DFT results

Pr4Bi3 (I-43d)
functional: r2SCAN+rVV10
V/N: 32.9 Å³/atom

Ni₃Sn₄ (C2/m, monoclinic)
functional: r2SCAN meta-GGA
V/N: 17.7 Å³/atom
measured: volume 17.86 Å³/atom (diffraction)

SrAg2GeSe4 (I222)
functional: r2SCAN+rVV10
V/N: 25.1 Å³/atom

CALGO (CaGdAlO₄) (I4mm, tetragonal)
functional: r2SCAN meta-GGA
V/N: 11.4 Å³/atom

Dy2(SeO4)3 (Pbcn)
functional: HSE06 hybrid DFT
V/N: 18.4 Å³/atom

Ag₆(PF₆)F₆ (R3̄, rhombohedral)
functional: r2SCAN meta-GGA
V/N: 15.3 Å³/atom

CuAl₃Sb₂Se₂ (P4̄m2, tetragonal)
functional: r2SCAN meta-GGA
V/N: 25.3 Å³/atom

Mg₃MnSe₄ (P4̄3m, cubic)
functional: r2SCAN+rVV10
V/N: 25.8 Å³/atom